First-principles data

* dhcp Pd [P63/mmc]: PBEsol mean atomic volume 14.6 Å^3/atom; vs measured: Pd (Fm-3m): volume = 14.71 Å³/atom (diffraction)
* orthorhombic TlFeCsF6 [Imma, orthorhombic]: r2SCAN magnetic moment per atom 0.00 μB/atom
* NiAs-type MoN: WC mean density of states in a window of roughly ±0.2 eV centred on E_F 0.464 states/eV per atom, mean Fermi velocity ⟨v_F⟩ 6.974 10⁵ m/s
* cubic CeB6 [Pm-3m, cubic]: PBE max. atomic spin moment m_s 0.601 μ_B; vs measured: ordered moment = 0.7 μB (CaB6 type, for Ce, 1.3 K)
* monoclinic Ti2ZrHfGe4Si4 [C2, monoclinic]: PBEsol a 8.840 Å, b-axis length 8.557 Å, lattice parameter c 5.001 Å, calculated density 6.745 g/cm3, average distance from each atom to its closest neighbor 2.625 Å, cell angle beta (conventional cell) 90.06 deg
* hexagonal Sb [P6/mmm, hexagonal]: PBEsol bulk modulus B 65 GPa; vs measured: Sb (R-3m): bulk modulus = 38.3 GPa (298 K)
* HfPdS4 [P2/m]: HSEsol calculated minimum direct energy gap 1.125 eV
* tetragonal SnHf2SiO8 [I-4m2, tetragonal]: SevenNet-l3i5 (machine-learned potential) Hill-averaged shear modulus G_H 67.78 GPa, isotropic Young's modulus in the Voigt–Reuss–Hill (VRH) scheme 182.3 GPa, elastic stiffness constant C11 330.8 GPa, elastic stiffness constant C12 89.48 GPa, elastic stiffness constant C13 130.2 GPa, elastic stiffness constant C33 421.7 GPa
* LiFeSb2O7 [C2]: PBE+U a 6.475 Å, b-axis length 8.812 Å, lattice parameter c 5.287 Å, cell angle beta (conventional cell) 101.8 deg
* trigonal Sn3Si3C2 [P3m1, trigonal]: PBEsol mean atomic volume 17.5 Å^3/atom
* hexagonal AuScP [P-62m, hexagonal]: PBEsol mean atomic volume 16.8 Å^3/atom
* monoclinic Bi2RbCsF8 [P2/m, monoclinic]: HSE06+D3(BJ)-ATM calculated band gap 6.09 eV
* HgIn2As2Br2 [C2], +2.25% shear strain between [001] and [010]: PW91 electron effective mass 0.23 m_0
* monoclinic Sn2Cu3Ag2Pd [Pm, monoclinic], ε_[100] = -0.8%, uniaxial: PBE (remark: doubtful) E_strain 0.193 meV/atom
* tetragonal In2CuAgS4 [I-4, tetragonal]: PBEsol mean atomic volume 22.2 Å^3/atom
* orthorhombic AlGa3N2As2 [Cmm2, orthorhombic], +2% isotropic strain within the (001) plane: PBE+D3 (remark: doubtful) mean density of states in a window of roughly ±0.2 eV centred on E_F 0.096 states/eV per atom
* cubic NiCdAg3Se4 [P-43m, cubic]: SevenNet-0 (machine-learned potential) formation energy per atom -0.08 eV/atom
* rhombohedral Ge2Ga2Te5 [R3m, rhombohedral], +1.5% isotropic strain within the (0001) plane: rev-vdW-DF2 mean density of states in a window of roughly ±0.2 eV centred on E_F 0.301 states/eV per atom, E_strain 2.907 meV/atom, average in-plane stress (tensile positive) 1.198 GPa
* B1 ZrN: PBE formation energy per atom -1.76 eV/atom; vs measured: formation enthalpy = -365.3 kJ/mol (298.15 K)
* hexagonal SiC [P6_3/mmc, hexagonal], constrained to the GeC lattice: LDA (remark: doubtful) hole effective mass (harmonic mean over directions) 0.606 m_0; vs measured: unstrained SiC (phase not stated): hole mass = 1 m_e
* defect chalcopyrite Ga2CdSe4: PBEsol mean atomic volume 25.3 Å^3/atom; vs measured: volume = 25.28 Å³/atom (diffraction)
* monoclinic Mo2Ta2SeTe7 [Pm, monoclinic], +0.75% isotropic strain within the (001) plane: LDA mean density of states in a window of roughly ±0.4 eV centred on E_F 0.475 states/eV per atom
* monoclinic Cu2Zr3Hf [P2/m, monoclinic]: PET-OMat-S (machine-learned potential) (remark: without LO-TO splitting) highest phonon wavenumber at q = 0 (without LO–TO splitting) 203 cm^-1
* orthorhombic Ti2CN [Pmmn, orthorhombic], ε_[010] = +1.6%, uniaxial: r2SCAN mean density of states in a window of roughly ±0.2 eV centred on E_F 0.286 states/eV per atom, E_strain 3.831 meV/atom, uniaxial tensile stress (negative in compression) 7.899 GPa